Computed values

formula; symmetry; case; method; remark; result; experimental value
AlIn4PSb4; R3m, rhombohedral; -; PET-OMat-S (machine-learned potential); without LO-TO splitting; ω_max(Γ) 311 cm^-1; -
AlGaIn5P7; R3m, rhombohedral; biaxially strained by -2.4% in the (0001) plane; PET-OMat-S (machine-learned potential); -; mean atomic volume 23.9 Å^3/atom; -
C16H14IN3S2; P1, triclinic; -; r2SCAN+rVV10; -; mean atomic volume 11.1 Å^3/atom; -
Sn2CuAu2Ni3; Pm, monoclinic; +2.4% [100] uniaxial strain; DFT-PBEsol; -; mean atomic volume 14.8 Å^3/atom; -
ScFeO3; R-3c; -; DFT-PBEsol; -; "density of states within about 0.2 eV of the Fermi energy 0.533 states/eV per atom; DOS spin polarization near EF -98.46 %; maximum spin magnetic moment on a single atom 0.874 μB"; ScFeO3 (R3c): ordered moment 3.71 μB (for Fe, 5 K, neutron powder diffraction)
Ni4CoAl5; P4/mmm; -; PET-OMat-S (machine-learned potential); -; mean atomic volume 11.9 Å^3/atom; -
CrAu2Ni; I-4m2; -; MACE-MPA-0 (machine-learned potential); -; mean atomic volume 15.5 Å^3/atom; -
HgPd5; C2/m, monoclinic; -; PET-OMat-S (machine-learned potential); -; mean atomic volume 16.2 Å^3/atom; -
BeCu2SnSe4; Ama2; -; PET-OMat-S (machine-learned potential); -; "vt (polycrystal) 1.888 km/s; Debye temperature from elastic constants 224.6 K"; -
Cu4NiCo5; P3m1, trigonal; -; SevenNet-0 (machine-learned potential); -; "elastic modulus C44 34.32 GPa; Poisson's ratio νH in the Hill approximation 0.371; vL (polycrystal) 5.068 km/s; vt (polycrystal) 2.297 km/s; Debye temperature from elastic constants 343.8 K"; -
CrAsSe4; C2/m, monoclinic; parallel spins; rev-vdW-DF2; -; net spin moment 0.31 Bohr magnetons per atom; -
MoGd2O2; I4/mmm, tetragonal; -1% [001] uniaxial strain; DFT-PBEsol; -; "a-axis lattice constant 3.898 Å; cell length c 12.46 Å; theoretical density 7.764 g/cm³; mean distance to the closest neighbouring atom 2.480 Å; min. O–1NN distance 2.250 Å; longest O–X distance (X = first-shell neighbor) 2.250 Å"; -
Ni2FeTa; P4/mmm, tetragonal; -; DFT (LDA); -; "density of states within about 0.2 eV of the Fermi energy 0.979 states/eV per atom; mean magnitude of the group velocity on the Fermi surface 1.863 10⁵ m/s; DOS spin polarization near EF -57.41 %; maximum spin magnetic moment on a single atom 0.656 μB"; -
SrMg2Zn2; I4/mmm; -; MS-PBEl; -; mean atomic volume 24.6 Å^3/atom; -
Sn; C2/m, monoclinic; -; vdW-DF2; -; density of states within about 0.2 eV of the Fermi energy 0.140 states/eV per atom; -
Al5Ni2Ti; I4/mmm, tetragonal; -; PET-OMat-S (machine-learned potential); -; formation energy -0.54 eV atom⁻¹; -
MoW3Se4Te4; Cm, monoclinic; -; rev-vdW-DF2; -; formation energy -0.33 eV atom⁻¹; -
CSe2; P42/mnm, tetragonal; -; DFT-PBEsol; doubtful: it includes the strain energy of another functional's geometry; formation energy 0.84 eV atom⁻¹; -
AlCrY2O6; P4/mmm, tetragonal; -; DFT-r2SCAN; not the ground state; electron effective mass 0.50 m_e; -
Ni2TiPdGe2; P-6m2, hexagonal; lattice parameters set to PdCoNi2Ge2 values; DFT-r2SCAN; -; "mean distance to the closest neighbouring atom 2.402 Å; mean bond length between the Ti site and its 11 nearest neighbours 2.568 Å"; -
NbRb2Br2I4; C2/m, monoclinic; -; vdW-DF-cx; -; mean atomic volume 36.8 Å^3/atom; -
Pt7Au2; P-31m, trigonal; lattice parameters set to Ru2Pt7 values; DFT-PBEsol; -; bulk modulus K 342 GPa; -
C7H8P4Te; P21, monoclinic; -; rVV10; without LO-TO splitting; ω_max(Γ) 3055 cm^-1; -
Hf2ZnAl; Pmmm; -; DFT-r2SCAN; -; "density of states within about 0.2 eV of the Fermi energy 0.655 states/eV per atom; mean magnitude of the group velocity on the Fermi surface 3.557 10⁵ m/s"; -